Simulation summary

Formula	Space group	System	Theory	Remark	Result	measured
La3Te2S	P-3m1	at 6 GPa	r2SCAN	-	DOS within ~0.2 eV of E_F 0.612 states/eV per atom; Drude ħω_p (ab-plane component) 3.859 eV; mean ρ_0 × λ over crystal directions 17.11 10⁻¹⁶ Ω m²; ab-plane ρ × λ 18.56 10⁻¹⁶ Ω m²; ρλ product along [001] 14.80 10⁻¹⁶ Ω m²	-
hexagonal HfMoC2	P63/mmc, #194	-	PBEsol+DMFT	-	max. long-lived d moment (PM state) 0.028 μ_B; maximum equal-time d-shell moment 1.716 μ_B; ratio of the quasiparticle effective mass to the band mass 1.035	-
rhombohedral Ba2SrLa4O9	R3, #146	-	PBEsol	-	hole eff. mass (directional harmonic avg.) 2.791 m_e; Hill-averaged shear modulus G_H 31.10 GPa; Hill Young's modulus E_H 84.25 GPa; elastic tensor component C11 149.6 GPa; elastic tensor component C12 83.57 GPa; elastic tensor component C13 60.77 GPa	-
trigonal ordered VS1.25Te0.75	P3m1, #156	-	rVV10	-	volumetric mass density 4.859 g/cm^3; mean nearest-neighbour distance 2.503 angstrom; cell length a 3.436 angstrom; lattice parameter c 24.97 angstrom; mean distance between the vanadium site and the 6 closest atoms 2.521 angstrom	-
monoclinic ZrHfSe2Te2	P2/m, #10	-	r²SCAN+D3(BJ)	-	DOS within ~0.2 eV of E_F 0.087 states/eV per atom	-
rhombohedral ordered Sc0.8Ga0.2N	R-3m, #166	-	PBEsol	without LO-TO splitting	highest Γ-point phonon frequency 661 cm⁻¹	-
tetragonal Sr4Zn	I4/m, #87	-	vdW-DF3-opt1	-	mean atomic volume 41 Å^3/atom	-
cubic IrPdCuGa	F-43m, #216	+2% biaxial strain in the (001) plane, other dimensions held	r2SCAN	-	mean nearest-neighbour distance 2.630 angstrom; smallest first-neighbour distance of copper 2.630 angstrom; distance from Cu to its farthest first-shell neighbor 2.630 angstrom	-
tetragonal CuTa2Sb3	P-4m2, #115	-	LDA	-	mean atomic volume 19 Å^3/atom	-
trigonal Hg6S4SeTe	P3m1, #156	-	PBEsol	-	bulk modulus B 54 GPa	-
orthorhombic Ag2InSn	Amm2, #38	-	r2SCAN	-	bulk modulus B 65 GPa	-
La2FeSn	R3m	-	HSE06	not the ground state; doubtful: it relaxed to a cell whose proportions differ from the given one's by over 8%	mean atomic volume 30 Å^3/atom	-
trigonal Ir2Mg3	P-3m1, #164	-	BEEF-vdW	-	lowest zone-center optical phonon frequency (negative if imaginary) 85.99 cm⁻¹	-
monoclinic Sn3Ge3Se3STe2	Cm, #8	-	PET-OMAD-S (machine-learned potential)	-	formation energy from the elements -0.3 eV atom⁻¹	-
tetragonal TiAl2Si	I-4m2, #119	-	PBEsol+SOC	-	DOS within ~0.2 eV of E_F 0.238 states/eV per atom; average Fermi velocity 2.855 10⁵ m/s	-
orthorhombic ordered AlP0.5Sb0.5	Pmc21, #26	-1.2% uniaxial strain along [001]	MACE-MPA-0 (machine-learned potential)	-	strain energy 1.414 meV per atom; stress along the uniaxial loading direction (positive for tension) -1.519 GPa	-
orthorhombic ordered Zn0.5Hg0.5S	Pmn21, #31	+0.75% biaxial strain in the (001) plane	PET-OMAD-S (machine-learned potential)	-	mean atomic volume 23 Å^3/atom	-
NaCl-type InAs	-	-	r2SCAN	-	mean atomic volume 23 Å^3/atom	InAs (F-43m): volume 27.79 Å³/atom (diffraction)
SnZn4S5	Imm2	on the lattice of SnZn4Se5	HSE06	-	lowest zone-center optical phonon frequency (negative if imaginary) -118.2 cm⁻¹	-
orthorhombic MnPd2PtO6	Cmmm, #65	+1.5% biaxial strain in the (001) plane	HSE06	-	mean atomic volume 11 Å^3/atom	-
ZrTiGe	P4/nmm	-	HSE06	-	mean atomic volume 18 Å^3/atom	-
trigonal Al2C	P-3m1, #164	-	BEEF-vdW	-	mean atomic volume 12 Å^3/atom	-
cubic ordered Sr0.75Ca0.25S	Pm-3m, #221	-	SG4	-	calculated energy gap 2.3 eV	-
rhombohedral In2NP	R3m, #160	-	r²SCAN+SOC	-	mean atomic volume 20 Å^3/atom	-